Compound	Symmetry	Case	Functional	Average volume per atom [Å3/atom]	experiment
Pd3Cu2In	P-6m2	-	r²SCAN+SOC	15.1	-
Ti2MoPd	P4/mmm	-	EAM (force field)	16.7	-
CrAl2	P6/mmm	-	GGA-PBEsol	13.5	-
Sc2Se3	Immm	-	GGA-PBEsol	23.4	-
LiGaSeS	I212121	-	HSE06	21.6	-
Ba2ReH7	Cm	biaxially strained by -1.6% in the (001) plane	GGA-PBEsol	13.6	-
Pt2ZnGa2	P-3m1	-	HSE12s	16.2	-
Sc2TiO	P63/mmc	-	PBEsol+U	15.8	-
In2Ga3N5	Imm2	-	HSE06	12.9	-
wolframite-type GaTaO4	P2/c	biaxially strained by +2.4% in the (001) plane	HSE06	10.9	-
CdZnIn4O8	R3m	biaxially strained by +0.8% in the (0001) plane	r²SCAN+rVV10	13.2	-
ScAl2	P6/mmm	-	MACE-MPA-0 (machine-learned potential)	18.3	-
Cu3NbS2Te2	Cmm2	-	PET-OMAD-S (machine-learned potential)	22.5	-
LiBeP	P4/nmm	-0.75% axial strain in the [001] direction	PBEsol+D3(BJ)	12.0	unstrained LiBeP (P4/nmm): volume = 13.15 Å³/atom (diffraction)
Hf8AlPb3	P422	-	PET-OMat-S (machine-learned potential)	22.8	-
AuRhS2	R-3m	-	LDA	18.2	-
Ti3Si	Pmmn	-	r²SCAN	15.4	-
Hf2SnS3Se3	P3m1	-	rVV10	24.5	-
Au3Ag4	Immm	-	SOGGA	16.5	-
Zr3Sn	P63/mmc	-	PET-OMAD-S (machine-learned potential)	21.5	Zr3Sn (Pm-3n): volume = 22.31 Å³/atom (diffraction)
BaSi2	P6/mmm	-	LDA	23.8	volume = 26.87 Å³/atom (diffraction)
zinc-blende BeSe	F-43m	biaxially strained by +1.5% in the (001) plane	GGA-PBEsol	17.2	-
TaW3N4	Cmm2	-	SevenNet-l3i5 (machine-learned potential)	10.5	-
Mg2Zn5S7	R3m	-	SOGGA	19.9	-